First-principles data

In2S3 [I41/amd]
functional: r²SCAN+rVV10
bulk modulus: 60 GPa
experimental value: bulk modulus 63 GPa (powder, high-pressure X-ray diffraction)

Hf2TiO6 [Pbcn]
functional: r²SCAN+U
density: 8.06 g/cm³
energy above competing phases: 21 meV/atom

WPt4 [I4/m], (110) facet
functional: DFT (r2SCAN)
surface energy: 2.4 J/m2

β-MgMoO4
functional: hybrid DFT (HSE06)
calculated band gap: 5.4 eV
experimental value: band gap 4.97 eV (single crystal, optical absorption edge)

Cs2SnWN4 [I-4], (213) facet
functional: r²SCAN+rVV10
remark: may be polar
surface energy: 1.1 J/m2

PbTi2O6 [Pbcn], (311) facet
functional: band alignment in G0W0 (on r²SCAN's bands)
remark: about 0.6 eV less on a face of like energy
ionisation energy by G0W0: 8.50 eV
electron affinity by G0W0 at the most stable face: 5.21 eV

BaB6C15N3 [R32]
functional: DFT (r2SCAN)
bulk modulus: 87 GPa

FeAs3 [P21/c]
functional: DFT (r2SCAN)
net moment: 0.0 μB/atom

NiAl3Si2O10 [Pca21], (001) facet, on: anion
functional: DFT (r2SCAN)
adsorption energy of CH3 on an anion: -0.27 eV

NaGdTi16Ge14O48 [R3]
functional: r²SCAN+U+rVV10
remark: the magnetic order is undecided
largest atomic moment: 6.86 μB
magnetisation: 0.08 T
lead of parallel spins over the best other order: 0.0 meV per magnetic atom

Ca4LaAsTe4 [I4/m], (001) facet
functional: r²SCAN+rVV10
ionization energy: 4.6 eV

WC-type TaN, spin-restricted
functional: DFT (r2SCAN)
density: 15.03 g/cm³
cohesive energy: 7.71 eV/atom
states at Fermi level: 0.027 per eV per atom
experimental value: TaN (hexagonal): density 13.7 g/cm³ (298 K); TaN (hexagonal, P-62m): cohesive energy 7.8 eV per atom (atomization enthalpy at 298 K, thermochemical cycle)

LaWN3 [R3c], neutral N vacancy
functional: r²SCAN with the RPA's correction
energy of a vacancy of N with the RPA's correction: 1.72 eV

TiMo [Pm-3m]
functional: DFT (r2SCAN)
net moment: 0.0 μB/atom

CoNiSi [P63/mmc]
functional: DFT (r2SCAN)
volume: 11 Å³/atom

Pt3Al [P4/mbm]
functional: DFT (r2SCAN)
net moment: 0.0 μB/atom

LuSc2WRu4 [I4/mmm], (312) facet
functional: DFT (r2SCAN)
surface energy: 2.3 J/m2

Y4As3Se [Pm-3m]
functional: DFT (r2SCAN)
density: 5.60 g/cm³
cohesive energy: 5.37 eV/atom
states at Fermi level: 0.207 per eV per atom

ThTe2 [Pnma], elements: metals
functional: r²SCAN+rVV10
energy of the cheapest swap of two unlike atoms: 4.76 eV

CsBaCa2Sb2 [P4/nmm]
functional: r²SCAN+rVV10
bulk modulus: 22 GPa

Hg2Al2S5 [C2]
functional: hybrid DFT (HSE06)
calculated least direct gap: 2.74 eV
calculated band gap with spin-orbit coupling: 2.71 eV

In2O3 [R-3m]
functional: hybrid DFT (HSE06)
calculated band gap: 2.4 eV
experimental value: In2O3 (Ia-3): band gap 2.6 eV

CsZnP [P63/mmc], (0001) facet
functional: DFT (r2SCAN)
surface energy: 0.4 J/m2

NaTl2Cd(PO4)3 [C2/c], (110) facet
functional: band alignment in G0W0 (on r²SCAN's bands)
ionisation energy by G0W0: 8.91 eV
electron affinity by G0W0 at the most stable face: 4.73 eV

Hf5C3Bi2 [I4/mmm]
functional: DFT (r2SCAN)
energy of formation: -0.7 eV/atom

Y3O3ClF2 [P-3m1]
functional: r²SCAN+rVV10
bulk modulus: 70 GPa

BaAgCuGeS4 [I-4]
functional: r²SCAN+rVV10
volume: 22 Å³/atom

K8Ba3CdIr4O16 [C2]
functional: r²SCANh
net moment: 0.0 μB/atom

NaLi6Be4Mo9Si14N36 [Amm2]
functional: r²SCAN+rVV10
density: 4.57 g/cm³
energy above competing phases: -7 meV/atom
cohesive energy: 5.76 eV/atom
states at Fermi level: 0.05 per eV per atom

Al7Ge6Si3Te8 [R3m], (0001) facet
functional: optB86b-vdW
surface energy: 0.1 J/m2

hexagonal PtPb
functional: DFT (r2SCAN)
density: 14.97 g/cm³
energy above competing phases: -59 meV/atom
cohesive energy: 4.56 eV/atom
states at Fermi level: 0.47 per eV per atom

Na2Hf5Sn2B8 [P-3m1]
functional: DFT (r2SCAN)
share of the equilibrium shape on its main form of face: 75 %
elongation of the equilibrium shape: 1